compound & symmetry & case & functional & atomic volume [Å³ per atom] & experiment \\
\hline
Sc9Al3N2 & P-3m1 & at 4 GPa & r2SCAN & 18 & - \\
PbHgSeTe & P3m1 & - & PET-MAD-S 1.6 (machine-learned potential) & 38 & - \\
MgVO$_3$ & Cmcm & (010) in-plane biaxial strain of -2% & MACE-MPA-0 (machine-learned potential) & 14 & unstrained MgVO3 (Cmmm): volume 13.88 Å³/atom (diffraction) \\
IrRh$_5$Al$_8$ & P2/m & (001) in-plane biaxial strain of -1.5% & r2SCAN & 14 & - \\
Hf$_3$TiPt$_6$ & Amm2 & (001) in-plane biaxial strain of +1% & r2SCAN & 17 & - \\
GeH$_3$BCl$_5$PSi & P2$_1$/m & at 1 GPa & r2SCAN+rVV10 & 21 & - \\
TiAg$_4$Cu$_5$ & P3m1 & - & EAM (force field) & 15 & - \\
Nb2Ga3Si & Fddd & - & PBEsol & 16 & - \\
Co$_8$NiAg & P3m1 & (11-20) in-plane biaxial strain of +1% & PBEsol & 11 & - \\
InAl3As2P2 & P3m1 & - & LDA & 22 & - \\
Sr$_4$Sn$_3$O$_{10}$ & I4/mmm & (100) in-plane biaxial strain of +2.4% & rigid-ion Morse (force field) & 15 & - \\
K4AuI2Cl & P2/m & - & HSE06 & 41 & - \\
Bi$_2$WO$_6$ & Aea2 & (100) in-plane biaxial strain of +2% & MACE-MPA-0 (machine-learned potential) & 15 & unstrained Bi2WO6 (Pca21): volume 13.55 Å³/atom (diffraction) \\
YTiF$_6$ & Fm-3m & (110) in-plane biaxial strain of +0.5% & PBEsol & 18 & - \\
Sc$_2$NiSi$_4$ & Ibam & - & PBEsol & 16 & - \\
Ga$_7$P$_2$Bi$_2$Sb$_3$ & R3m & at 4 GPa & r2SCAN & 25 & - \\
cubic Mn$_3$Ga & Fm-3m & (111) in-plane biaxial strain of +3% & PBEsol & 12 & - \\
Au2GaPb2 & Cmc21 & - & PBEsol & 25 & - \\
CsCl-type InTe & - & at 3 GPa & SCAN & 26 & InTe (Fm-3m) at ambient pressure: volume 29.22 Å³/atom (diffraction) \\
Au2In4Sn & I4mm & -2.4% uniaxial strain along [001] & r2SCAN & 23 & - \\
Ge$_3$Si$_3$N$_8$ & R3 & (0001) in-plane biaxial strain of -1.5% & PET-MAD-S 1.6+D3(BJ) (machine-learned potential) & 10 & - \\
double perovskite NaLa$_2$TaO$_6$ & - & - & HSE06 & 14 & - \\
SrAuZn$_2$Ga & I4mm & - & PBEsol & 20 & - \\
Sc5SeO4 & R-3m & - & MACE-MPA-0 (machine-learned potential) & 13 & - \\